Simulation summary

chromium(II) sulfide (P63/mmc), (0001) biaxial strain, ε∥ = +2.4%, ε⊥ = 0; DFT-HSE06; calculated Eg: 0.00 eV
B1 cadmium oxide, under biaxial strain of +2% in the (110) plane; PET-MAD-S 1.6 (machine-learned potential); average volume per atom: 13.3 Å^3/atom [experiment: unstrained CdO (Fm-3m): volume 12.94 Å³/atom (diffraction)]
intermetallic ScOs2 (Fd-3m); PBEsol+SOC; calculated Eg: 0.00 eV [experiment: ScOs2 (P63/mmc): band gap 0 eV (a metal, no gap)]
In2Ga2Al2SbN5 (C2); PET-MAD-S 1.6 (machine-learned potential); min. optical phonon freq. at Γ (imag. as negative): 53.46 cm^-1
CB4Cl6O (R3m); GLLB-SC (remark: doubtful); directionally averaged hole effective mass (harmonic mean): 5.310 m_e
intermetallic Co6NiTa2V2 (P3m1), under biaxial strain of -1.5% in the (0001) plane; DFT-PBEsol; calculated Eg: 0.00 eV
Ba2Sr4N3H3 (C2/m), (010) biaxial strain, ε∥ = +1.5%, ε⊥ = 0; DFT-PBEsol; average electron effective mass: 0.56 m_e
tin cadmium selenide SnCd3Se4 (I4/mmm), under biaxial strain of -1% in the (001) plane; SOGGA11; DOS within ~0.2 eV of EF: 0.154 states/eV per atom; E_strained − E_unstrained: 2.990 meV/atom; average in-plane stress (tensile positive): -1.651 GPa